DFT results

When KRb2Au3Sb2 (R-3m) is calculated with PET-MAD-S 1.6 (machine-learned potential), the stiffness matrix element C44 is 7.19 GPa, the highest Gamma-point phonon wavenumber of the calculated cell is 182.8 cm⁻¹, the excess enthalpy over a mechanical mixture of R-3m Rb3Au3Sb2 and R-3m K3Au3Sb2 is 17.43 meV atom⁻¹, the ν_VRH is 0.369, the polycrystalline longitudinal sound velocity is 2.125 km s⁻¹ and the transverse sound velocity vt of the polycrystalline aggregate is 0.970 km s⁻¹.
When TiMo3N4 (P63/mmc) is calculated with MACE-MPA-0 (machine-learned potential), the formation enthalpy is -0.67 eV/atom.
We ran PBE+D3(BJ) on a 2D slab of HfTaSe4 (P2/m) (number of layers: 2) (remark: doubtful) and found that its average DOS within approximately ±0.2 eV of the Fermi level is 0.386 states/eV per atom.
We ran PBE on a Ge_Si center in Ir2ZnSi2 (P-3m1) (16.7% Ge-doped) and found that its average DOS within approximately ±0.4 eV of the Fermi level is 0.317 states/eV per atom.
We ran PBE on the Te-I (0001) surface (9.9 Å slab) (remark: doubtful) and found that its nearest-neighbor distance averaged over all atoms is 2.832 angstrom and its separation of the closest pair of atoms is 2.754 angstrom.
When the ScCdInO4 (11-20) surface (R3m) (3.4 Å slab) is calculated with r²SCAN, the ionization potential is 6.23 eV.
When the NaMgF3 (001) surface (Pnma) (10.7 Å slab) is calculated with PBEsol+D3(BJ) (remark: doubtful: it includes the strain energy of another functional's geometry), the surface energy is 0.93 J/m².
When KRbLa2Sn4O12 (I4/mmm) is calculated with SevenNet-0 (machine-learned potential), the V/N is 13.9 Å^3/atom.
When the (11-20) surface of In2AlAs2Sb (P3m1) (6.5 Å film) is calculated with PBEsol, the calculated band gap is 0.38 eV.
When a v_Hf⁰ center in ordered Hf0.5Zr0.5O2 (Pc) (24-atom supercell, referenced to the pure elements) is calculated with LAK (remark: doubtful: it includes the strain energy of another functional's geometry), the E_form is 17.31 eV.
When a Ga_Sb⁰ center in GaAl2AsSb2 (Cm) (30-atom supercell, referenced to the pure elements) is calculated with r²SCAN, the E_form is 2.08 eV.
We ran PBE0@PBE on the Ga2AlN3 (11-20) surface (P3m1) (6.3 Å slab) and found that its calculated band gap is 3.88 eV. In the lab, Ga2AlN3 (alloy, P63mc) shows a band gap of 4.09 eV (film, photoluminescence peak).